Task: estimate the r²SCAN+U result for Sr5La2Mn2O10 (space group I4/mmm) (remark: the magnetic order is undecided).
Answer: magnetization M 0.4 μB/atom

Q: What does r²SCAN+rVV10 give for Cr3O8 (space group No. 12)?
A: The magnetization M is 0.0 μB/atom.

Task: estimate the r2SCAN meta-GGA result for CaAc2S4 (space group I-42d).
Answer: magnetization M 0.0 μB/atom

Q: What does r²SCAN+rVV10 give for AgS3I (space group No. 53)?
A: The magnetization M is 0.0 μB/atom.

Task: estimate the GGA-PBE result for BaAuIn2 (space group No. 63).
Answer: magnetization M 0.0 μB/atom

Q: What does r2SCAN meta-GGA give for IrSiP3H4 (space group No. 8)?
A: The magnetization M is 0.0 μB/atom.

Q: What does r2SCAN meta-GGA give for K2FeN2 (space group No. 139)?
A: The magnetization M is 0.0 μB/atom.

Q: What does r2SCAN meta-GGA give for BaNiBi3 (space group No. 194)?
A: The magnetization M is 0.0 μB/atom.

Task: estimate the r2SCAN meta-GGA result for BeCO3 (space group No. 20).
Answer: magnetization M 0.0 μB/atom

Q: What does r2SCAN meta-GGA give for Ta2VO4 (space group No. 58)?
A: The magnetization M is 0.0 μB/atom.

Task: estimate the r²SCAN+U result for Rb3Mn2Pd2F12 (space group No. 25).
Answer: magnetization M 0.0 μB/atom

Q: What does r²SCAN+rVV10 give for CuFeO2 (space group Pna21)?
A: The magnetization M is 0.0 μB/atom.
Measurements on CuFeO2 (delafossite, rhombohedral, R-3m) find a saturation moment per atom of 1.25 μB (powder, in a saturating field, 8 K, pulsed-field magnetization).

Task: estimate the r2SCAN meta-GGA result for Pd2CuSn (space group No. 139).
Answer: magnetization M 0.0 μB/atom

Task: estimate the r2SCAN meta-GGA result for NiFe5O8 (space group R-3m).
Answer: magnetization M 0.4 μB/atom

Task: estimate the GGA-PBE result for SmCuP2 (space group I4/mmm) (remark: 4f moments left out).
Answer: magnetization M 0.0 μB/atom

Task: estimate the rev-vdW-DF2 result for SbS2ClF6 (space group No. 1).
Answer: magnetization M 0.0 μB/atom

Q: What does r2SCAN meta-GGA give for MgPd2Ga (space group No. 225)?
A: The magnetization M is 0.0 μB/atom.

Q: What does r²SCAN+rVV10 give for CaSiO2(OH)2 (space group Fdd2)?
A: The magnetization M is 0.0 μB/atom.

Q: What does r²SCAN+rVV10 give for Ca3AlAs3 (space group No. 62)?
A: The magnetization M is 0.0 μB/atom.

Task: estimate the r2SCAN meta-GGA result for Sr2FeRuO6 (space group C2/m).
Answer: magnetization M 0.0 μB/atom

Task: estimate the r²SCAN+rVV10 result for Tl2Pt3S4 (space group P42/m).
Answer: magnetization M 0.0 μB/atom

Task: estimate the r2SCAN meta-GGA result for KPd2As (space group R-3m).
Answer: magnetization M 0.0 μB/atom

Q: What does GGA-PBEsol give for GaRe2O6 (space group No. 136)?
A: The magnetization M is 0.0 μB/atom.

Task: estimate the r2SCAN meta-GGA result for Ba3VN3 (space group No. 176).
Answer: magnetization M 0.1 μB/atom

Task: estimate the r²SCAN+U result for Na2CoTiO4 (space group No. 13).
Answer: magnetization M 0.0 μB/atom

Q: What does GGA-PBE give for OsIn3 (space group No. 136)?
A: The magnetization M is 0.0 μB/atom.

Q: What does GGA-PBE give for CsAg (space group No. 216)?
A: The magnetization M is 0.0 μB/atom.

Q: What does r2SCAN meta-GGA give for Mn2P (space group P4/nmm)?
A: The magnetization M is 0.0 μB/atom.

Q: What does GGA-PBE give for CaY2O4 (space group No. 227)?
A: The magnetization M is 0.0 μB/atom.

Task: estimate the r2SCAN meta-GGA result for SmZnGa3 (space group No. 119) (remark: 4f moments left out).
Answer: magnetization M 0.0 μB/atom

Task: estimate the r²SCAN+U result for Fe(BF4)F (space group No. 85).
Answer: magnetization M 0.0 μB/atom

Task: estimate the r²SCAN+U result for LiFeAs2O7 (space group P21).
Answer: magnetization M 0.0 μB/atom